Q: What does PBE0@PBE give for Ga$_2$TeSe (No. 160) (+2.25% uniaxial strain along [1-100], other dimensions held) (remark: doubtful: the step to a band edge, which was taken from another method's bands, may not hold here)?
A: The theoretical minimum direct band gap is 0.940 eV.
In the lab, GaTe0.5Se0.5 (alloy, monoclinic, C2/m) shows a band gap of 1.8 eV (nanostructure, photoluminescence).

Task: estimate the HSE06 result for Ca$_2$TiSnO$_6$ (No. 123).
Answer: theoretical minimum direct band gap 4.571 eV

Q: What does PBEsol give for fcc Fe (No. 225)?
A: The N(E) within ~0.2 eV of E$_F$ is 1.617 states/eV per atom, the Fermi-surface average of v$_F$ is 3.636 10⁵ m/s, the DOS spin polarization near E$_F$ is 7.00 % and the maximum spin magnetic moment on a single atom is 0.939 Bohr magnetons.
Measurements on it find an ordered moment of 0.7 μB (γ, for Fe, neutron diffraction).

Task: estimate the HSE06@PBE result for an isolated sheet of MgH$_2$O$_2$.
Answer: valence band maximum below the vacuum level 5.99 eV

Task: estimate the PBEsol result for Mn$_3$ZnF$_8$ (No. 111) (-2.4% uniaxial strain along [001]) (remark: doubtful).
Answer: theoretical band gap 1.74 eV

Q: What does SevenNet-0 (machine-learned potential) give for Pb2HfTiO6 (P4mm)?
A: The atomic volume is 13.9 Å^3/atom.

Q: What does PBEsol give for PbGeC2 (P3m1) (remark: doubtful: the gap is so narrow that the bands may be inverted)?
A: The electron effective mass m* is 0.05 m_0.

Task: estimate the PBE+U result for Ta$_3$NbO$_{10}$ (No. 99).
Answer: theoretical band gap 1.19 eV

Q: What does EAM (force field) give for L11 PdPt (+1.5% shear strain between [11-20] and [0001])?
A: The strain energy per atom is 0.580 meV atom⁻¹ and the shear component of the stress tensor is 0.834 GPa.

Task: estimate the rev-vdW-DF2 result for ZnI2 (R-3m).
Answer: ρ 5.499 g/cc, mean NN distance 2.855 Å, cell parameter a 4.055 Å, lattice parameter c 20.31 Å and Zn-site bond length averaged over the 6 nearest neighbours 2.855 Å
When ZnI2 (R-3m) is measured, the density is 4.736 g/cm³ (trigonal R-3m) and a = 4.25, c = 21.5 Å (CdCl2 type).

Task: estimate the PBEsol result for zinc blende GaN (No. 216) (+2.4% biaxial strain in the (001) plane, other dimensions held).
Answer: theoretical minimum direct band gap 1.354 eV
As measured, unstrained GaN (zincblende, F-43m) has a band gap of 3.23 eV (298 K).

Task: estimate the PBE result for FeNi3Si2 (P-3m1) (at 12 GPa).
Answer: N(E) within ~0.2 eV of E$_F$ 0.555 states/eV per atom, DOS spin polarization near E$_F$ -13.83 % and maximum spin magnetic moment on a single atom 0.714 Bohr magnetons

Q: What does PBEsol give for Ti2CuAl (P4/mmm)?
A: The N(E) within ~0.2 eV of E$_F$ is 0.984 states/eV per atom.

Task: estimate the r2SCAN+D3(BJ)-ATM result for InAlZnO$_4$ (No. 160).
Answer: E$_{form}$ -2.31 eV per atom

Task: estimate the SevenNet-l3i5 (machine-learned potential) result for Mg$_2$Zr$_3$O$_8$ (No. 186).
Answer: atomic volume 13.0 Å^3/atom

Task: estimate the HSE06 result for VSn$_3$S$_7$Se (No. 156) (+2% biaxial strain in the (0001) plane).
Answer: total magnetic moment per atom 0.08 μB per atom

Task: estimate the PBE result for 10H-ZnS.
Answer: cell parameter a 3.849 Å, lattice parameter c 31.44 Å, ρ 4.011 g/cc and mean NN distance 2.357 Å
In the lab, it shows a = 3.824, c = 31.2 Å (wurtzite 10H). In the lab, ZnS (phase not stated) shows a density of 4.1 g/cm³ (Ag-activated, small amount).

Task: estimate the MACE-MPA-0+D3(BJ) (machine-learned potential) result for LiCuAg$_6$O$_4$ (No. 5) (-2% biaxial strain in the (010) plane) (remark: doubtful).
Answer: strain energy per atom 3.259 meV atom⁻¹ and direction-averaged in-plane stress σ$_{ip}$ (positive for tension) -1.845 GPa

Q: What does PBE+D3(BJ) give for rock salt NaH (+2% biaxial strain in the (001) plane, other dimensions held) (remark: doubtful)?
A: The wavenumber of the lowest-lying optical phonon at the Brillouin zone centre (negative if imaginary) is 515.8 cm-1.

Q: What does r2SCAN+D3(BJ) give for Ga$_2$PAs (No. 156) (-3% biaxial strain in the (10-10) plane, other dimensions held)?
A: The theoretical minimum direct band gap is 1.157 eV.
In the lab, GaP0.5As0.5 (alloy, F-43m) shows a smallest direct gap of 2.04 eV (polycrystal, 1e+17 carriers per cm³, 300 K, electroreflectance).

Task: estimate the PBEsol result for Nb2Se5 (C2/m).
Answer: ρ 4.917 g/cc, mean NN distance 2.413 Å, cell parameter a 15.11 Å, lattice constant b 5.015 Å, lattice parameter c 5.179 Å and lattice angle β of the conventional cell 91.15 °

Q: What does PBE give for rutile SnO$_2$ (No. 136) (+1% biaxial strain in the (001) plane)?
A: The wavenumber of the lowest-lying optical phonon at the Brillouin zone centre (negative if imaginary) is 117.6 cm-1.

Q: What does PBEsol give for Hf$_2$W (No. 69)?
A: The N(E) within ~0.2 eV of E$_F$ is 1.351 states/eV per atom and the Fermi-surface average of v$_F$ is 3.578 10⁵ m/s.

Task: estimate the PBE+D3(BJ) result for TaWS$_4$ (No. 164) (-1.2% biaxial strain in the (0001) plane).
Answer: cell parameter a 3.189 Å, lattice parameter c 24.16 Å, ρ 7.695 g/cc, mean NN distance 2.428 Å, minimum first-shell coordination distance d$_{min}$ of S 2.413 Å and distance from S to its farthest first-shell neighbor 2.443 Å